According to r2SCAN+SOC, ordered PbCdS1.5Te0.5 [Pm, monoclinic] (+3% [010] uniaxial strain) has a mean atomic volume of 30.6 Å3/atom.
According to rev-vdW-DF2, lead cadmium tin telluride (Pb3CdSn2Te6) [Amm2, orthorhombic] has a mean atomic volume of 34.3 Å3/atom.
According to HSE06, Sr2Pt2GaGe [P4mm] has a mean atomic volume of 24.4 Å3/atom.
According to r2SCAN, Ti3GaN [Pm-3m] has a mean atomic volume of 13.7 Å3/atom.
At the PET-MAD-S 1.6 (machine-learned potential) level, ordered Mg0.5Zn0.5S0.25Te0.75 [Pmm2, orthorhombic] shows a mean atomic volume of 28.3 Å3/atom.
At the SCAN level, NaGaGeSe4 [I-4, tetragonal] shows a mean atomic volume of 27.9 Å3/atom.
At the PET-MAD-S 1.6 (machine-learned potential) level, MgTiRuIr [F-43m] (-1% biaxial strain in the (111) plane) shows a mean atomic volume of 14.3 Å3/atom.
According to vdW-DF2, SnGe5Si2 [Cmm2] (+1.5% biaxial strain in the (001) plane) has a mean atomic volume of 27.1 Å3/atom.
At the r2SCAN level, ordered Sc0.25Ga0.25Al0.5N [Pmm2, orthorhombic] shows a mean atomic volume of 11.6 Å3/atom.
At the HSE06 level, HfSi7 [Fm-3m] shows a mean atomic volume of 14.9 Å3/atom.
At the MACE-MPA-0 (machine-learned potential) level, InGa2BAs4 [Pmm2, orthorhombic] shows a mean atomic volume of 22.5 Å3/atom.
According to PET-OMAD-S (machine-learned potential), Pd5Ag3 [Cmmm] has a mean atomic volume of 15.3 Å3/atom.
Experiment gives NaInS2 (R-3m) a volume of 20.76 Å³/atom (diffraction). At the vdW-DF-C09 level, sodium indium sulfide (NaInS2) [P-3m1, trigonal] shows a mean atomic volume of 21.3 Å3/atom.
At the PET-OMat-S+D3(BJ) (machine-learned potential) level, ordered Sb2Te0.75S2.25 [Pm, monoclinic] shows a mean atomic volume of 25.7 Å3/atom.
At the r2SCAN+rVV10 level, ZrPt2S2Te4 [P3m1, trigonal] (at p = 1 GPa) shows a mean atomic volume of 23.5 Å3/atom.
At the r2SCAN level, InAl2BSb4 [P3m1] shows a mean atomic volume of 28.0 Å3/atom.